When the tungsten molybdenum silicide WMo2Si6 (space group C222) ((010)-plane biaxial strain: +1.5%, cell clamped out of plane) is calculated with HSEsol, the theoretical smallest direct gap is 1.074 eV.
When cubic perovskite barium zirconium oxide is calculated with RPBE, the theoretical smallest direct gap is 3.409 eV. Experimentally, it has a smallest direct gap of 4.86 eV (cubic perovskite, UV-visible transmittance).
When thallium arsenic selenide (Tl3AsSe3) (space group R3m) ((10-10)-plane biaxial strain: +2%, cell clamped out of plane) is calculated with GGA-PBE, the theoretical smallest direct gap is 1.073 eV. Experimentally, unstrained Tl3AsSe3 (R3m) has a band gap of 1.3 eV.
We ran HSE06 on B4AlNAs4 (space group R3m) and found that its theoretical smallest direct gap is 1.810 eV.
When tetragonal scheelite bismuth vanadium tetraoxide (initial structure: I41/a) is calculated with GGA-PBEsol, the theoretical smallest direct gap is 2.149 eV.
We ran PBE+D3(BJ) on Ga2Al2Sb3P (space group P3m1) ((0001) plane strained biaxially by -1.5%) (remark: doubtful: the gap is so narrow that the bands may be crossed or inverted) and found that its theoretical smallest direct gap is 0.111 eV.
We ran HSE06@PBE on the sodium silver iodide NaAg3I4 (space group P-43m) ((001) plane strained biaxially by +1.5%) and found that its theoretical smallest direct gap is 2.848 eV.
We ran GW (G0W0@PBE) on zinc-blende boron monophosphide (space group F-43m) ((110) plane strained biaxially by -1.2%) and found that its theoretical smallest direct gap is 4.143 eV. When BP (F-43m) is measured, the smallest direct gap is 4.25 eV (film, photo- and electroreflectance).